Simulation summary

Task: estimate the HSEsol result for ordered MoSn1.5Si0.5 (Fmm2, no. 42).
Answer: computed E_gap 0.00 eV

Task: estimate the evGW@r²SCAN result for ordered Hg0.5Zn0.5Te (P-4m2, no. 115) ((001)-plane biaxial strain: +3%, cell clamped out of plane).
Answer: computed E_gap 0.73 eV

Experimentally, SrPtGe3 (BaNiSn3 type, I4mm) has a band gap of 0 eV (a metal, no gap).
Task: estimate the HSEsol result for SrPtGe3 (Fmm2, no. 42).
Answer: computed E_gap 0.00 eV

Task: estimate the v2-sregTM result for ordered Mg0.25Cd0.75Se0.75Te0.25 (P3m1, no. 156) (with the lattice vectors of MgZn3Se3Te).
Answer: computed E_gap 0.82 eV

Task: estimate the OFR2 result for Nb2W2VC5 (P3m1, no. 156).
Answer: computed E_gap 0.00 eV

Task: estimate the HSEsol+SOC result for TiVB4 (P6/mmm).
Answer: computed E_gap 0.00 eV

Q: What does DFT-HSE06 give for Sr2SeH2 (I4/mmm) (on the lattice of Sr2TeH2)?
A: The computed E_gap is 3.06 eV.

Task: estimate the PBEsol+DMFT result for La2PdZnO6 (R-3).
Answer: computed E_gap 2.21 eV

As measured, NiC2N2S2 (C2/m) has a band gap of 2.5 eV (powder, diffuse reflectance).
Task: estimate the r²SCANh result for NiC2N2S2 (C2/m, no. 12).
Answer: computed E_gap 2.50 eV

Q: What does DFT-r2SCAN give for Ni3SnN (Pm-3m) (+1.5% biaxial strain in the (111) plane)?
A: The computed E_gap is 0.00 eV.

Q: What does DFT-HSE06 give for HgInAsSe (Cm)?
A: The computed E_gap is 0.25 eV.

Task: estimate the B1WC result for Hg3Zn3Se4Te2 (Cm, no. 8) (P = 1.5 GPa).
Answer: computed E_gap 0.75 eV